Task: estimate the PBE result for monoclinic Ag3In2BiO6 (No. 12).
Answer: density 7.223 g cm⁻³, average nearest-neighbor distance 2.140 Å, unit cell dimension a 5.974 Å, b-axis length 10.35 Å, unit cell dimension c 6.687 Å and angle β between the conventional lattice vectors a and c 107.4 degrees

Q: What does LDA give for an orthorhombic TaW(010) slab (No. 65) (film 13.9 angstroms in thickness) (remark: doubtful: it includes the strain energy of another functional's geometry)?
A: The surface energy σ is 3.1 J/m2.

Task: estimate the PBE result for orthorhombic BaPbS2O8 (No. 26).
Answer: volume per atom 15 Å³/atom

Task: estimate the rev-vdW-DF2 result for monoclinic Ge2SSe (No. 11).
Answer: volume per atom 22 Å³/atom

Task: estimate the optB86b-vdW result for a sheet of rhombohedral Bi2Te3 (No. 166) (layer count 1).
Answer: calculated band gap Eg 1.1 eV
In experiments on Bi2Te3 (rhombohedral tetradymite, R-3m), the band gap is 0.14 eV (film, 10 layers, 300 K, ARPES).

Q: What does LDA give for InGa3Se2S2 (P3m1)?
A: The volume per atom is 23 Å³/atom.

Task: estimate the LDA result for ZrPtS2Te2 (Pm).
Answer: density of states N(E) averaged over approximately EF ± 0.2 eV 0.210 states/eV per atom

Task: estimate the PBE result for a substitutional Pb impurity at the In site (site 1 of 3) in monoclinic In3GaAlSb5 (No. 8) (substituted fraction x = 1/9).
Answer: calculated E_LUMO − E_HOMO 0.000 eV